At the M06-HF level, Bi2YS4Cl (C2/m, monoclinic) shows a calculated E_gap of 6.9 eV.

According to r2SCAN+rVV10, Pb2Bi2S5 (P-3m1) (P-3m1 order with 29% unlike pairs) has a calculated E_gap of 1.0 eV.

At the LAK level, Ti2W2Co2NiPt (Cmmm) (+1% biaxial strain in the (001) plane) shows a calculated E_gap of 0.0 eV.

At the LDA level, SiCl3 (R-3) (at 1.5 GPa) shows a calculated E_gap of 4.5 eV.

According to WC, cubic K2SnCl6 (Fm-3m) (+2% biaxial strain in the (001) plane) has a calculated E_gap of 2.4 eV.

Experiment gives PbSb2O6 (P-31m) an optical gap of 3.54 eV (taking the edge as indirect, at an unstated temperature, by diffuse reflectance, on a powder). At the HSE06@PBE level, rosiaite-type lead metaantimonate shows a calculated E_gap of 3.2 eV.

At the HSE06 level, Ru2P2SeS (P-1, triclinic) (ordered, space group P-1, 36% unlike pairs) shows a calculated E_gap of 1.1 eV.

At the PBEsol0 level, C36H32O4 (P-1, triclinic) shows a calculated E_gap of 5.0 eV.

Experiment gives SnSeS (alloy, P-3m1) a band gap of 1.59 eV (nanostructure, diffuse reflectance). According to r2SCAN+D3(BJ), SnSeS (P-4m2, tetragonal) has a calculated E_gap of 0.7 eV.

According to HSE06+D3, perfluoromethane phase II (external pressure of 2 GPa) has a calculated E_gap of 12.3 eV.

At the HSE06 level, V4CoNi3Si4 (Pmm2) (at 6 GPa) shows a calculated E_gap of 0.0 eV.

According to DSH, TiSn2O6 (P-31m, trigonal) (cell parameters taken from ZrSn2O6) has a calculated E_gap of 4.4 eV.

At the r²SCAN level, LaCoC2 (P4/nmm) shows a calculated E_gap of 0.0 eV.

According to MS-B86bl, YAgO3 (R-3c) has a calculated E_gap of 0.0 eV.

According to DD-r2SCANH, RbNa2MnO4 (I-4, tetragonal) (cell parameters taken from RbNa2ReO4) has a calculated E_gap of 5.1 eV.

According to PBEsol, Na2LiGaF6 (Fm-3m) has a calculated E_gap of 5.9 eV.